Li8SiO6 (P63cm): calculated and measured properties

Lattice constant a. Calculations give 5.303 Å with DFT-LDA and 5.399 Å with GGA-PBEsol. Measurements give 5.424 Å (diffraction).

Volume. Calculations give 8.453 Å³/atom with DFT-LDA, 8.97 Å³/atom with the RPA on the volume (on PBEsol's orbitals), 8.86 Å³/atom with HSE, 8.512 Å³/atom with PET-OMAD-S+D3(BJ) (machine-learned potential), 8.931 Å³/atom with MACE-MPA-0+D3(BJ) (machine-learned potential), 9.252 Å³/atom with rigid-ion Morse (force field), 8.79 Å³/atom with r2SCAN+rVV10, 8.933 Å³/atom with GGA-PBEsol, 9.377 Å³/atom with MACE-MPA-0 (machine-learned potential) and 8.86 Å³/atom with r²SCAN. Experiment gives 9.03 Å³/atom (diffraction).

Lattice constant c. Calculations give 10.62 Å with GGA-PBEsol and 10.41 Å with DFT-LDA. Experiment gives 10.626 Å (diffraction).